Simulation summary

DFT-PBEsol gives Pd (palladium) (space group Fm-3m, #225) an electronic density of states at the Fermi level N(E_F) of 2.407 states/eV per atom, a mean magnitude of the group velocity on the Fermi surface of 2.715 10⁵ m/s, an isotropic shear modulus μ (Hill approximation) of 53.87 GPa, a Young's modulus (Voigt–Reuss–Hill average) of 148.6 GPa, a single-crystal elastic constant C11 of 246.9 GPa and a single-crystal elastic constant C12 of 184.7 GPa. As measured, Pd (Fm-3m) has a shear modulus of 46 GPa, a Young's modulus of 113 GPa (polycrystal, 291 K, cast, static or longitudinal vibrations), a C11 of 227.1 GPa (single crystal, 300 K) and a C12 of 176 GPa (cubic, single crystal).
DFT-r2SCAN predicts that NiZnSn2 (space group P-3m1, #164) has an electronic density of states at the Fermi level N(E_F) of 0.371 states/eV per atom, a mean magnitude of the group velocity on the Fermi surface of 9.194 10⁵ m/s, an isotropic shear modulus μ (Hill approximation) of 39.79 GPa, a Young's modulus (Voigt–Reuss–Hill average) of 103.2 GPa, a single-crystal elastic constant C11 of 138.1 GPa and a single-crystal elastic constant C12 of 67.16 GPa.
DFT-r2SCAN gives Ti2AgCu (space group P4mm, #99) (+1.5% biaxial strain parallel to (001), zero out-of-plane strain) an electronic density of states at the Fermi level N(E_F) of 0.587 states/eV per atom, a mean magnitude of the group velocity on the Fermi surface of 3.699 10⁵ m/s, a strain energy of 6.214 meV atom⁻¹ and a mean biaxial stress (tension positive) of 4.070 GPa.
revPBE gives Zn2SbI (space group P-6m2) (at 0.5 GPa) an electronic density of states at the Fermi level N(E_F) of 0.296 states/eV per atom and a mean magnitude of the group velocity on the Fermi surface of 6.125 10⁵ m/s.
DFT-r2SCAN predicts that ZrCl (space group P63mc) has an electronic density of states at the Fermi level N(E_F) of 1.331 states/eV per atom and a mean magnitude of the group velocity on the Fermi surface of 2.782 10⁵ m/s.
DFT-PBEsol predicts that PbSiGe2 (space group P3m1) (at 1.5 GPa) has an electronic density of states at the Fermi level N(E_F) of 0.233 states/eV per atom and a mean magnitude of the group velocity on the Fermi surface of 4.781 10⁵ m/s.
DFT-PBEsol predicts that Mg2BiTaN4 (space group I-4m2) has an electronic density of states at the Fermi level N(E_F) of 0.095 states/eV per atom.
DFT-r2SCAN predicts that TaNb (space group Cmmm, #65) has an electronic density of states at the Fermi level N(E_F) of 1.336 states/eV per atom, a mean magnitude of the group velocity on the Fermi surface of 5.654 10⁵ m/s, an isotropic shear modulus μ (Hill approximation) of 50.69 GPa, a Young's modulus (Voigt–Reuss–Hill average) of 139.6 GPa, a ν_VRH of 0.377 and a longitudinal wave velocity of the polycrystalline aggregate of 4.508 km/s.
DFT (LDA) predicts that Pb2CGe (space group R3m, #160) has an electronic density of states at the Fermi level N(E_F) of 0.238 states/eV per atom and a mean magnitude of the group velocity on the Fermi surface of 8.297 10⁵ m/s.
DFT-r2SCAN gives fcc aluminum (-3.6% biaxial strain parallel to (110), zero out-of-plane strain) an electronic density of states at the Fermi level N(E_F) of 0.346 states/eV per atom and a mean magnitude of the group velocity on the Fermi surface of 14.96 10⁵ m/s.
LAK predicts that VCo2 (space group P-3m1, #164) has an electronic density of states at the Fermi level N(E_F) of 0.868 states/eV per atom, a mean magnitude of the group velocity on the Fermi surface of 3.421 10⁵ m/s, a spin polarization near the Fermi level of -8.47 % and a largest atomic spin magnetic moment of 1.746 Bohr magnetons.
RPBE gives ZrTiN2 (space group P4/mmm, #123) an electronic density of states at the Fermi level N(E_F) of 0.439 states/eV per atom and a mean magnitude of the group velocity on the Fermi surface of 7.097 10⁵ m/s.
DFT-r2SCAN predicts that NaCuInGaO4 (space group P3m1, #156) has an electronic density of states at the Fermi level N(E_F) of 0.126 states/eV per atom.
DFT-r2SCAN gives WTiCN (space group P-3m1, #164) (+1.5% biaxial strain parallel to (0001), zero out-of-plane strain) an electronic density of states at the Fermi level N(E_F) of 0.661 states/eV per atom.
DFT-PBEsol predicts that BaSrW2O6 (space group P4/mmm, #123) has an electronic density of states at the Fermi level N(E_F) of 0.316 states/eV per atom.
DFT-r2SCAN gives PbSi9 (space group C2, #5) an electronic density of states at the Fermi level N(E_F) of 0.304 states/eV per atom.
DFT-PBE predicts that PdPtGe2 (space group Pmm2, #25) (fixed PdNiGe2 cell) has an electronic density of states at the Fermi level N(E_F) of 0.147 states/eV per atom.
DFT (LDA) gives AgInSe2 (silver indium selenide) (space group P3m1, #156) an electronic density of states at the Fermi level N(E_F) of 0.210 states/eV per atom.
r2SCAN+SOC predicts that AuSi4 (space group Ccce) (at 10 GPa) has an electronic density of states at the Fermi level N(E_F) of 0.364 states/eV per atom.
DFT (LDA) predicts that CdAuSb (space group P4/nmm, #129) (at 2 gigapascals) has an electronic density of states at the Fermi level N(E_F) of 0.263 states/eV per atom.
DFT-PBEsol gives RuCuAl2 (space group P4/mmm, #123) an electronic density of states at the Fermi level N(E_F) of 0.308 states/eV per atom and a mean magnitude of the group velocity on the Fermi surface of 6.474 10⁵ m/s.
DFT-PBEsol predicts that Ta3Co3Ge2Si (space group P-6, #174) has an electronic density of states at the Fermi level N(E_F) of 0.752 states/eV per atom.
PW91 predicts that ScCd4 (space group I4/m, #87) has an electronic density of states at the Fermi level N(E_F) of 0.521 states/eV per atom.
DFT-r2SCAN predicts that L12 Pt3Ga (space group Pm-3m) has an electronic density of states at the Fermi level N(E_F) of 0.680 states/eV per atom and a mean magnitude of the group velocity on the Fermi surface of 3.500 10⁵ m/s.